Compound, Space group, System, Method, Remark, Result, experiment
δ′-niobium nitride, -, uniaxially strained by -0.75% along [1-100], LDA, -, density of states within about 0.2 eV of the Fermi energy 0.209 states/eV per atom; average vF 4.604 10⁵ m/s; E_strain 0.883 meV/atom; uniaxial tensile stress (negative in compression) -3.937 GPa, -
Sn5SSeTe3, Cm, -, r²SCAN, -, theoretical smallest direct gap 0.245 eV, -
monoclinic Sr5Te2S2Se, "C2/m, #12", -, r²SCAN, -, incompressibility 42 GPa, -
tetragonal copper indium bromide (CuInBr4), "I-4, #82", -, PBEsol, -, lowest optical phonon frequency at Γ (imaginary shown as negative) 37.06 cm⁻¹, -
BaLaPd2Sb2, P-3m1, -, HSE06, -, formation energy per atom -1.26 eV/atom, -
CdI2-type silicon disulfide, -, biaxially strained by +1.5% in the (0001) plane, MACE-MPA-0+D3(BJ) (machine-learned potential), -, E_strain 7.100 meV/atom; half-trace of the in-plane stress tensor (compression negative) 3.991 GPa, -
orthorhombic cobalt iridium germanide (CoIrGe2), "Pmn2_1, #31", uniaxially strained by -1% along [010], PET-MAD-S 1.6 (machine-learned potential), without LO-TO splitting, top zone-centre optical mode 290 cm⁻¹, -
Y2Ir2Ga, Immm, -, LDA, doubtful: it includes the strain energy of another functional's geometry, formation energy per atom -0.87 eV/atom, -
monoclinic V4InGa intermetallic, "C2/m, #12", -, PBEsol, -, elastic-constant Debye temperature TD 475.1 K, -
rhombohedral strontium iridium germanide (Sr2Ir3Ge), "R-3m, #166", -, SevenNet-l3i5 (machine-learned potential), -, atomic volume 19.5 Å^3/atom, -
rhombohedral CoAl4 intermetallic, "R-3m, #166", -, r²SCAN, -, lowest optical phonon frequency at Γ (imaginary shown as negative) 98.97 cm⁻¹, -
Tl3SbS3, Cm, -, PBEsol, without LO-TO splitting, top zone-centre optical mode 291 cm⁻¹, "Tl3SbS3 (R3m): highest zone-centre phonon = 326 cm⁻¹ (powder, 77 K, infrared absorption)"